[PET-OMat-S (machine-learned potential)] Fe2IrPd [P4/mmm, no. 123], biaxial ε∥ = +1.6%, (001) plane: E(ε) − E(0) = 3.723 meV atom⁻¹, mean biaxial stress (tension positive) = 2.587 GPa
[PBE] fcc iridium, at a pressure of 1.5 GPa: lattice parameter along the a axis = 3.868 Å, mass density = 22.06 g cm⁻³, avg. NN distance rNN = 2.735 Å, shortest Ir–X distance (X in the first shell) = 2.735 Å, longest Ir–neighbour distance in the first coordination sphere = 2.735 Å, volume strain εV = -0.424 %; vs lab value: Ir (Fm-3m) at ambient pressure: density = 22.4 g/cm³ (298 K, rounded value); Ir (fcc, Fm-3m) at ambient pressure: a = 3.839 Å (298 K)
[PET-OMat-S+D3(BJ) (machine-learned potential)] Ti2Sn2S7Se [P3m1, no. 156], -0.8% [1-100] uniaxial strain: volume = 21 Å³/atom
[LDA] CdZnSSe [P3m1, no. 156], biaxial ε∥ = -0.75%, (0001) plane: lattice parameter along the a axis = 3.924 Å, c = 6.677 Å, mass density = 5.386 g cm⁻³, avg. NN distance rNN = 2.397 Å, shortest Zn–X distance (X in the first shell) = 2.360 Å, longest Zn–neighbour distance in the first coordination sphere = 2.400 Å
[PET-OMat-S (machine-learned potential)] L10 MnGa [P4/mmm]: volume = 13 Å³/atom
[PBE0] YScInN3 [P3m1, no. 156], +1.6% equibiaxial strain in (10-10), other strain components zero: computed direct band gap = 3.849 eV
[PET-OMAD-S (machine-learned potential)] ZrCd2 [I4/mmm, no. 139], biaxial ε∥ = +1.5%, (001) plane: E(ε) − E(0) = 2.224 meV atom⁻¹, mean biaxial stress (tension positive) = 1.037 GPa
[PBE] Pb3Zr2TiO9 [Amm2, no. 38]: lowest zone-center optical phonon frequency (negative if imaginary) = -108.8 cm⁻¹
[HSE06@PBE] moschelite (mercurous iodide) [I4/mmm, no. 139]: computed energy band gap = 2.2 eV; vs lab value: band gap = 2.37 eV (at 300 K, by optical absorption, on a single crystal)
[PBE] WTi2VO8 [C222, no. 21], +2.4% [010] uniaxial strain: computed energy band gap = 0.0 eV
[PBE] ZrTiNbN3 [Imm2, no. 44]: lattice parameter along the a axis = 3.121 Å, lattice parameter b = 4.433 Å, c = 9.434 Å, mass density = 6.972 g cm⁻³, avg. NN distance rNN = 2.179 Å, shortest N–X distance (X in the first shell) = 2.130 Å
[MACE-MPA-0 (machine-learned potential)] CoNi2Cu2 [I4/mmm, no. 139]: stiffness matrix element C44 = 109.4 GPa, Hill-averaged Poisson ratio = 0.306, polycrystalline longitudinal sound velocity = 5.502 km s⁻¹, polycrystalline transverse sound velocity = 2.906 km s⁻¹, ΘD (elastic) = 430.0 K
[PBE] Y4PN3 [Pm-3m, no. 221]: Voigt–Reuss–Hill shear modulus = 94.87 GPa, E_VRH = 227.1 GPa, stiffness matrix element C11 = 261.5 GPa, stiffness matrix element C12 = 56.61 GPa, stiffness matrix element C44 = 90.13 GPa
[PBEsol] Mg2SSe [P4/mmm, no. 123], -0.75% [110] uniaxial strain: lattice parameter along the a axis = 3.751 Å, c = 5.324 Å, mass density = 3.539 g cm⁻³, avg. NN distance rNN = 2.640 Å, shortest Se–X distance (X in the first shell) = 2.640 Å, longest Se–neighbour distance in the first coordination sphere = 2.665 Å
[rev-vdW-DF2] NiHg [Pm-3m, no. 221]: average DOS within approximately ±0.2 eV of the Fermi level = 0.600 states/eV per atom, mean carrier speed at the Fermi energy = 5.406 10⁵ m/s
[PBE] CoRu [Cmme, no. 67]: mass density = 10.27 g cm⁻³, avg. NN distance rNN = 2.484 Å, lattice parameter along the a axis = 2.721 Å, lattice parameter b = 4.423 Å, c = 8.599 Å, average Ru-site bond length (8 nearest neighbors) = 2.601 Å
[GLLB-SC] Sn4S2SeTe [Pm, no. 6]: effective mass of electrons = 0.25 mₑ
[PBE] SrMgVO4 [I4mm, no. 107]: magnetic moment = 0.1 μ_B/atom
[PBEsol] SnSiO4 [P21, no. 4], -1.5% [001] uniaxial strain: longest O–neighbour distance in the first coordination sphere = 1.643 Å
[SevenNet-0 (machine-learned potential)] Nb2CN [Imm2, no. 44], biaxial ε∥ = +0.5%, (001) plane: volume = 12 Å³/atom
[LDA] Co4BC [I422]: average DOS within approximately ±0.2 eV of the Fermi level = 1.187 states/eV per atom, spin polarisation of the electronic states near the Fermi level = -47.68 %, largest single-site spin moment (m_max) = 0.787 μ_B
[PBE] Au2BiAsO8 [C2, no. 5], +1% [100] uniaxial strain: effective mass of electrons = 1.53 mₑ
[vdW-DF-C09] Zn3AsSb [Pm-3m, no. 221]: computed energy band gap = 0.0 eV
[PET-OMAD-S (machine-learned potential)] NaBiS2 [C2/m]: volume = 23 Å³/atom
[WC] L10 NiFe [P4/mmm, no. 123], initial space group Cmmm (remark: doubtful: it includes the strain energy of another functional's geometry): total energy with respect to the P4/mmm structure = 0.54 meV atom⁻¹
[GFN1-xTB (tight binding)] Ga7InP8 [P3m1, no. 156]: volume = 23 Å³/atom
[LDA] Sc2AlN3 [I4/mmm, no. 139], +2.4% equibiaxial strain in (110), other strain components zero: E(ε) − E(0) = 18.53 meV atom⁻¹, mean biaxial stress (tension positive) = 11.75 GPa
[PBE] TaNbCo4 [P-6m2], +2.4% biaxial strain in the (0001) plane, other dimensions held: magnetic moment = 0.4 μ_B/atom
[GW (G₀W₀@PBE)] Pb2ZrTiO6 [P4mm]: computed direct band gap = 3.563 eV
[HSE06@PBE] In2AlN3 [Imm2]: computed direct band gap = 1.582 eV
[PET-MAD-S 1.6 (machine-learned potential)] Hg3InGa2C3 [P-62m, no. 189]: Voigt–Reuss–Hill shear modulus = 34.62 GPa, E_VRH = 91.39 GPa, stiffness matrix element C11 = 187.9 GPa, stiffness matrix element C12 = 80.85 GPa, stiffness matrix element C13 = 31.13 GPa, stiffness matrix element C33 = 128.7 GPa
[rVV10] GeSe, sheet, on the lattice of GeS (remark: doubtful: it relaxed to a cell whose proportions differ from the given one's by over 8%): computed energy band gap = 0.6 eV